Calculated properties

Formula; Space group; Case; Functional; Remark; Magnetic moment [Bohr magnetons per atom]; measured
nickel phosphorus trisulfide; #12; ε_[100] = +1%, uniaxial; DFT (LDA); -; 0.00; -
NiPdCo2; #47; -; DFT-PBEsol; -; 1.19; -
SrCaFeNbO6; F-43m; -; PW91; -; 0.10; -
GaCo4Ge3; #146; -; DFT-PBEsol; -; 0.13; -
CoFeCa3O6; #167; -; PBE+U; -; 0.82; -
FeMn2CSn; #123; ε_[100] = +3%, uniaxial; DFT-PBEsol; -; 0.73; -
NiPt2Fe; #123; +2.4% strain along [001], no Poisson relaxation; DFT-PBE; -; 1.07; -
MnOTe; #44; biaxially strained by -1% in the (001) plane; DFT-PBE; -; 0.00; -
sodium ferrite; #12; biaxially strained by +1.6% in the (100) plane; AM05; -; 0.00; unstrained NaFeO2 (R-3m): saturation moment per atom = 1.25 μB (in a saturating field, pulsed-field magnetization to 25 T)
VCrO3; #161; under +4.5% shear between [1-100] and [11-20]; DFT (LDA); -; 0.20; -
RbFePO4; P21; -; PBE+U; -; 0.00; -
Mn2K2Cs4O7; #14; -; PBE+U; -; 0.40; -
Na2H4NiSe2O10; #2; biaxially strained by -1% in the (100) plane; r2SCAN0; -; 0.11; -
Fe2AsI; #187; -; DFT-PBE; -; 0.96; -
GeCr2O4; #227; -; DFT-PBE; not the ground state; 0.86; -
VCuKN2; #115; ε_[110] = -2%, uniaxial; DFT-PBEsol; -; 0.14; -
NiPtFe; #156; -; DFT-PBEsol; -; 1.24; -
Ti2MnAs2O10; #14; -; DFT (r2SCAN); -; 0.33; -
CrFePd6; I4mm; -; DFT-PBEsol; -; 0.82; -
NbFeSe4; #187; -; rev-vdW-DF2; -; 0.24; -
Mn4Y3Si4; #71; -; DFT-PBE; -; 0.00; -
RhCo3; Pm-3m; -; rSCAN; -; 1.71; -
dwornikite (H2NiSO5); -; ε_[001] = +2%, uniaxial; DFT-PBE; -; 0.22; -
NiPtCoFe; #47; (001) biaxial strain, ε∥ = +2%, ε⊥ = 0; DFT-PBE; -; 1.44; unstrained NiPtCoFe (alloy, Fm-3m): saturation moment per atom = 1.452 μB (50 K, isothermal magnetization)